Simulation summary

compound, symmetry, method, volume [Å³ per atom], measured
Hf4CuInN2, P-6m2, DFT-r2SCAN, 16, -
Co6Ca2P5, "I4/mmm, #139", DFT-r2SCAN, 13, -
Zn6MgY5, "Immm, #71", DFT-r2SCAN, 22, -
Mn2Si, "P6_3/mmc, #194", DFT-r2SCAN, 13, -
C15H12Au2Cl6N4, "P-1, #2", r²SCAN+rVV10, 13, -
KHSi2O5, Pnma, DFT-r2SCAN, 13, -
InZn2Ca5, "I4/mcm, #140", DFT-r2SCAN, 30, -
Al2Ag12Mg5, "C2/m, #12", DFT-r2SCAN, 18, -
Yb2LiNaF8, "Cmcm, #63", DFT-r2SCAN, 12, volume 12.33 Å³/atom (diffraction)
PtZn2, Pnma, DFT-r2SCAN, 14, -
Co3Y2, "Cmce, #64", DFT-r2SCAN, 18, -
C4H6AuClN2, "P-1, #2", r²SCAN+rVV10, 11, -